optB88-vdW run on cubic MgLaCuZn (space group F-43m, cubic), Ag at the Mg position, 1/8 substitution finished: mean density of states in a window of roughly ±0.4 eV centred on E_F = 0.521 states/eV per atom
SevenNet-0 (machine-learned potential) run on hcp cobalt finished: mean atomic volume = 10.8 Å³/atom; vs measured: volume = 11.08 Å³/atom (diffraction)
WC run on Sc2SnN, (11-20)-oriented film, roughly 10 angstroms thick, using the ordered phase's crystallographic axes finished: vacuum work function = 2.65 eV
HSE06 run on cubic Sr2P (space group Fd-3m, cubic), (001) surface, 6.2 Å thick film finished: mean density of states in a window of roughly ±0.2 eV centred on E_F = 0.757 states/eV per atom
r2SCAN run on hexagonal LaIrGe (space group P6_3/mmc, hexagonal) finished: formation energy = -0.91 eV/atom
optPBE-vdW run on orthorhombic Au4ZnGe (space group Fddd, orthorhombic), neutral vacancy on the Ge sublattice, 36-atom simulation cell finished: mean density of states in a window of roughly ±0.4 eV centred on E_F = 0.360 states/eV per atom
r2SCAN run on tetragonal Ba3Hf2O7 (space group I4/mmm, tetragonal), Sc at the Hf position, 1/4 substitution finished: unit-cell edge length a = 4.167 Å, c = 21.78 Å, doped-site bond distance d_avg, averaged over the 6 nearest neighbours = 2.113 Å, lattice volume change on a per-atom basis = 0.323 %
PBEsol+DMFT run on trigonal ZrCrGe (space group P31m, trigonal), neutral Zr antisite on the Cr site, 27-atom simulation cell finished: long-time d-shell moment in the paramagnet (maximum over sites) = 2.513 μ_B, maximum instantaneous local moment of a d shell = 3.099 μ_B
PBEsol run on trigonal LaScNi2Si2 (space group P-3m1, trigonal), (11-20) surface, 8.2 Å thick film finished: mean density of states in a window of roughly ±0.2 eV centred on E_F = 0.663 states/eV per atom
PBEsol run on tetragonal Mg4YPt5 (space group P4/mmm, tetragonal) finished: mean atomic volume = 16.6 Å³/atom
rev-vdW-DF2 run on tetragonal Ca2Ir2GaSi (space group P4mm, tetragonal), neutral Si antisite on the Ga site, 24-atom simulation cell finished: mean density of states in a window of roughly ±0.4 eV centred on E_F = 0.437 states/eV per atom
rev-vdW-DF2 run on monoclinic MnPtSeS3 (space group Pm, monoclinic) (remark: not the ground state; doubtful: it relaxed to a cell whose proportions differ from the given one's by over 8%) finished: Voigt–Reuss–Hill shear modulus = 29.31 GPa, E_VRH = 72.92 GPa, largest normal-mode wavenumber at the simulation cell's Brillouin-zone center = 322.2 cm^-1, highest spin magnetic moment among all atomic sites = 2.767 μ_B, enthalpy of mixing ΔH_mix from the P2/m end members MnPtSe4 and MnPtS4 = 1.995 meV/atom, ν_VRH = 0.244